Crystal & Symmetry & System & Method & Remark & Result & observed \\
\hline
MoSiC$_{2}$ & P6$_{3}$mc & - & PBE & - & density of electronic states g(E) within roughly 0.4 eV on either side of the Fermi level 0.433 states/eV per atom & - \\
zinc-blende SiGe & F-43m & - & LDA & doubtful: it includes the strain energy of another functional's geometry & ΔH$_{mix}$ from the Fd$\bar{3}$m end members Si and Ge 13.59 meV/atom & - \\
TiAs (11$\bar{2}$0) & P6$_{3}$/mmc & 7.3 Å slab & PBE & - & surface formation energy 1.3 J m⁻² & - \\
cubic LiI & - & - & PET-OMAD-S (machine-learned potential) & - & cell volume per atom 26 Å^3/atom & volume = 27.00 Å³/atom (diffraction) \\
CoMn (11$\bar{2}$0) & P$\bar{6}$m2 & 7.3 Å slab & r2SCAN & doubtful & surface formation energy 3.7 J m⁻² & - \\
CoFeB$_{2}$ (010) & Pmc2$_{1}$ & 7.8 Å slab & PBEsol & - & total magnetic moment per atom 0.4 Bohr magnetons per atom & - \\
SnGe2Si3N8 & Pm & - & PBE & - & lattice constant a 7.858 Å; b-axis length 3.068 Å; cell length c 7.995 Å & - \\
GaInO$_{3}$ & R32 & point defect $\mathrm{Mo_{In}}$, 1/8 substitution & PBEsol & doubtful: the moment doesn't fit the electron count, so bands are partly filled on this k-mesh & net magnetic moment of the simulation cell (spin only) 2.897 μ_B; largest local magnetic moment (spin contribution) 2.145 μ_B & - \\